## C₁₂H₁₀Cl₂HgN₂O₄ (No. 2), (001) plane strained biaxially by -4.5%
HSE06+D3 results
cell parameter a: 3.685 Å
b-axis lattice constant: 6.080 Å
length of lattice vector c: 15.24 Å
mass density: 2.594 g/cm³
mean nearest-neighbor separation: 1.255 Å
d_min(Hg–first shell): 2.383 Å
experiment: C12H10Cl2HgN2O4 (P-1): a = 3.83, b = 6.563, c = 14.583 Å (single crystal, 298 K, single-crystal X-ray diffraction, on the paper's own axes)

## C₁₈H₁₀Cl₂N₂O₄ (No. 14), 1.5 GPa
r2SCAN+D3(BJ) results
cell parameter a: 12.08 Å
b-axis lattice constant: 3.476 Å
length of lattice vector c: 17.50 Å
mass density: 1.946 g/cm³
mean nearest-neighbor separation: 1.199 Å
d_min(N–first shell): 1.082 Å

## CH7Al3O (P-1)
rVV10 results
mass density: 1.157 g/cm³
mean nearest-neighbor separation: 1.527 Å
cell parameter a: 6.330 Å
b-axis lattice constant: 6.811 Å
length of lattice vector c: 8.620 Å
d_avg (Al site to first-shell neighbours): 1.644 Å

## GeSe (P63/mmc), at 0.5 GPa
r²SCAN results
ΔV/V: -0.840 %

## LiIn₅S₄Se₄ (No. 111)
SevenNet-0 (machine-learned potential) results
B_0: 22 GPa

## GaBN₂ (No. 115)
HSE06+BSE results
n(589 nm) with excitonic effects: 2.390

## ordered Ti₀.₇₅Zr₀.₂₅S₂ (No. 166)
rev-vdW-DF2 results
formation enthalpy: -1.5 eV/atom

## CaMnF6 (P312)
WC results
remark: doubtful
average electron effective mass: 8.84 mₑ

## AlCuF₆ (No. 148)
SevenNet-l3i5 (machine-learned potential) results
B_0: 39 GPa

## Au3Al5 (Pmmm)
EAM (force field) results
cell volume per atom: 17 Å³/atom

## NbRuMo₆ (No. 123)
r²SCAN results
remark: doubtful: two programs disagree under PBEsol
k (589 nm): 4.406
k (193 nm): 3.300

## MnGe₃SSe₃ (No. 8)
GGA-PBEsol results
remark: not the ground state
mass density: 5.548 g/cm³
mean nearest-neighbor separation: 2.638 Å
cell parameter a: 12.75 Å
b-axis lattice constant: 3.854 Å
length of lattice vector c: 6.701 Å
lattice angle β of the conventional cell: 99.98 deg

## copper molybdate-III, (001) plane strained biaxially by +2%
r²SCAN results
cell parameter a: 4.827 Å
b-axis lattice constant: 4.964 Å
length of lattice vector c: 5.772 Å
mass density: 5.450 g/cm³
mean nearest-neighbor separation: 1.837 Å
d_min(Cu–first shell): 1.929 Å
experiment: CuMoO4 (P-1): a = 4.737, b = 4.872, c = 5.864 Å (crystal structure determination, on the paper's own axes)

## In₂BiSe (No. 65)
vdW-DF3-opt1 results
theoretical band-gap energy: 0.0 eV

## NiF2 (Pa-3), on the lattice of PdF2
HSE results
net magnetization: 0.7 Bohr magnetons per atom

## CrGa (No. 221), +1.6% [111] uniaxial strain
r²SCAN results
cell volume per atom: 15 Å³/atom
experiment: unstrained CrGa (R-3m): volume 13.78 Å³/atom (diffraction)